Calculated properties

RuNi3Ge4 [#6], uniaxial strain ε = +2.4% along [001] / PBEsol / lattice parameter a 5.512 angstrom / cell parameter along the b axis 3.163 angstrom / c-axis length 6.249 angstrom / theoretical density 8.653 g/cc / nearest-neighbor distance averaged over all atoms 2.367 angstrom / shortest Ni nearest-neighbour distance 2.335 angstrom
CdZn3S3Se [Pm], +1% biaxial strain in the (001) plane / PBEsol / lattice parameter a 6.501 angstrom / cell parameter along the b axis 3.942 angstrom / c-axis length 6.729 angstrom / theoretical density 4.658 g/cc / nearest-neighbor distance averaged over all atoms 2.364 angstrom / shortest Zn nearest-neighbour distance 2.307 angstrom
Pt6GeSi2 [P-6], +3% biaxial strain in the (0001) plane / r2SCAN / lattice parameter a 6.731 angstrom / c-axis length 3.449 angstrom / theoretical density 15.94 g/cc / nearest-neighbor distance averaged over all atoms 2.489 angstrom / shortest Si nearest-neighbour distance 2.451 angstrom / longest Si–neighbour distance in the first coordination sphere 2.657 angstrom
HFeSe2 [#58], under biaxial strain of +0.8% in the (001) plane / PBEsol / lattice parameter a 5.243 angstrom / cell parameter along the b axis 5.842 angstrom / c-axis length 3.595 angstrom / theoretical density 6.479 g/cc / nearest-neighbor distance averaged over all atoms 1.875 angstrom / shortest Se nearest-neighbour distance 1.709 angstrom
NaLi2CuO2 [#107], under biaxial strain of -3% in the (001) plane / PBEsol / lattice parameter a 3.507 angstrom / c-axis length 10.86 angstrom / theoretical density 3.293 g/cc / nearest-neighbor distance averaged over all atoms 1.930 angstrom / shortest Cu nearest-neighbour distance 1.785 angstrom / longest Cu–neighbour distance in the first coordination sphere 1.830 angstrom
Ca7FePt2O12 [#155] / PBE+U / lattice parameter a 9.365 angstrom / c-axis length 11.18 angstrom
willemite-II Si3N4, uniaxial strain ε = -0.75% along [111] / PBEsol / lattice parameter a 6.446 angstrom / theoretical density 3.479 g/cc / nearest-neighbor distance averaged over all atoms 1.743 angstrom / shortest N nearest-neighbour distance 1.742 angstrom / longest N–neighbour distance in the first coordination sphere 1.748 angstrom / strain averaged over the two transverse directions 0.141 % [expt.: unstrained Si3N4 (phase not stated): density 3.187 g/cm³ (polycrystal, CVD, pore-free, 0.4 wt% C and 0.2 wt% O impurities)]
Pt8GeSi7 [#8], under biaxial strain of +0.5% in the (010) plane / PBE / lattice parameter a 12.13 angstrom / cell parameter along the b axis 7.252 angstrom / c-axis length 5.703 angstrom / theoretical density 12.12 g/cc / nearest-neighbor distance averaged over all atoms 2.452 angstrom / shortest Ge nearest-neighbour distance 2.534 angstrom
Ta5Al2C3 [#166], under biaxial strain of +1% in the (0001) plane / PBE / lattice parameter a 3.131 angstrom / c-axis length 49.49 angstrom / theoretical density 11.80 g/cc / nearest-neighbor distance averaged over all atoms 2.333 angstrom / shortest Ta nearest-neighbour distance 2.190 angstrom / longest Ta–neighbour distance in the first coordination sphere 2.233 angstrom
CsFeBO3 [P212121] / PBE+U / lattice parameter a 7.286 angstrom / cell parameter along the b axis 7.294 angstrom / c-axis length 7.319 angstrom
ScGa2AlO6 [R3], -3% biaxial strain in the (0001) plane / PBEsol / lattice parameter a 4.889 angstrom / c-axis length 13.74 angstrom / theoretical density 5.385 g/cc / nearest-neighbor distance averaged over all atoms 1.896 angstrom / shortest Al nearest-neighbour distance 1.862 angstrom / longest Al–neighbour distance in the first coordination sphere 1.971 angstrom
InAlPSb [#156], under biaxial strain of -3% in the (11-20) plane / PBE / lattice parameter a 4.187 angstrom / c-axis length 6.924 angstrom / theoretical density 4.529 g/cc / nearest-neighbor distance averaged over all atoms 2.532 angstrom / shortest Al nearest-neighbour distance 2.471 angstrom / longest Al–neighbour distance in the first coordination sphere 2.643 angstrom
alpha-MoSi2, under biaxial strain of +1% in the (110) plane / PBE / lattice parameter a 3.226 angstrom / c-axis length 7.949 angstrom / theoretical density 6.107 g/cc / nearest-neighbor distance averaged over all atoms 2.617 angstrom / shortest Si nearest-neighbour distance 2.617 angstrom / longest Si–neighbour distance in the first coordination sphere 2.668 angstrom [expt.: unstrained MoSi2 (I4/mmm): density 6.26 g/cm³ (theoretical full density); unstrained MoSi2 (tetragonal, I4/mmm): a = 3.206, c = 7.848 Å]
Li2CoCl4 [#65], under biaxial strain of -4.5% in the (001) plane / PBE / lattice parameter a 6.980 angstrom / cell parameter along the b axis 9.794 angstrom / c-axis length 3.715 angstrom / theoretical density 2.806 g/cc / nearest-neighbor distance averaged over all atoms 2.425 angstrom / shortest Co nearest-neighbour distance 2.390 angstrom [expt.: Li2CoCl4 (low temperature orthorhombic, Cmmm): a = 7.139, b = 10.19, c = 3.594 Å (3.5 K, neutron powder diffraction, on the paper's own axes)]
Cd2SSe [R3m], +1% biaxial strain in the (0001) plane / PBEsol / lattice parameter a 4.243 angstrom / c-axis length 20.44 angstrom / theoretical density 5.252 g/cc / nearest-neighbor distance averaged over all atoms 2.554 angstrom / shortest S nearest-neighbour distance 2.522 angstrom / longest S–neighbour distance in the first coordination sphere 2.558 angstrom
Cs3BrI2 [#123], under biaxial strain of +1.5% in the (001) plane / PBEsol / lattice parameter a 4.489 angstrom / c-axis length 13.20 angstrom / theoretical density 4.573 g/cc / nearest-neighbor distance averaged over all atoms 3.841 angstrom / shortest Br nearest-neighbour distance 3.784 angstrom / longest Br–neighbour distance in the first coordination sphere 3.784 angstrom
GeSiO4 [#216] / PBE (remark: doubtful) / lattice parameter a 7.724 angstrom
Ti2V2CN [C2/m], -0.5% biaxial strain in the (001) plane / r2SCAN / lattice parameter a 9.047 angstrom / cell parameter along the b axis 6.810 angstrom / c-axis length 5.990 angstrom / theoretical density 5.323 g/cc / nearest-neighbor distance averaged over all atoms 2.015 angstrom / shortest N nearest-neighbour distance 1.988 angstrom
LaAgSb2 [#129] / r2SCAN / lattice parameter a 4.405 angstrom / c-axis length 11.06 angstrom / theoretical density 7.587 g/cc / nearest-neighbor distance averaged over all atoms 3.039 angstrom / shortest Sb nearest-neighbour distance 2.878 angstrom / longest Sb–neighbour distance in the first coordination sphere 3.433 angstrom [expt.: a = 4.391, c = 10.848 Å (tetragonal ZrCuSi2-type, powder XRD)]
SrAgAs [P63/mmc] / LDA / lattice parameter a 4.443 angstrom / c-axis length 8.172 angstrom / theoretical density 6.427 g/cc / nearest-neighbor distance averaged over all atoms 2.803 angstrom [expt.: a = 4.529 Å (X-ray diffraction)]
NbTaS2Se2 [#156], under biaxial strain of -3% in the (0001) plane / PBE+D3(BJ) / lattice parameter a 3.262 angstrom / c-axis length 12.38 angstrom / theoretical density 7.217 g/cc / nearest-neighbor distance averaged over all atoms 2.486 angstrom / shortest S nearest-neighbour distance 2.436 angstrom / longest S–neighbour distance in the first coordination sphere 2.442 angstrom
Al6P5As [#115], pressure: 2 GPa / PBEsol / lattice parameter a 3.865 angstrom / c-axis length 16.38 angstrom / theoretical density 2.658 g/cc / nearest-neighbor distance averaged over all atoms 2.361 angstrom / shortest P nearest-neighbour distance 2.356 angstrom / longest P–neighbour distance in the first coordination sphere 2.357 angstrom
TaNb2N3 [#65] / PBEsol / lattice parameter a 4.376 angstrom / cell parameter along the b axis 13.14 angstrom / c-axis length 4.375 angstrom / theoretical density 10.79 g/cc / nearest-neighbor distance averaged over all atoms 2.173 angstrom
Hf2ZrTaO8 [#38], uniaxial strain ε = -3% along [010] / PBEsol / lattice parameter a 3.628 angstrom / cell parameter along the b axis 6.921 angstrom / c-axis length 10.27 angstrom / theoretical density 9.754 g/cc / nearest-neighbor distance averaged over all atoms 2.047 angstrom / shortest Zr nearest-neighbour distance 2.065 angstrom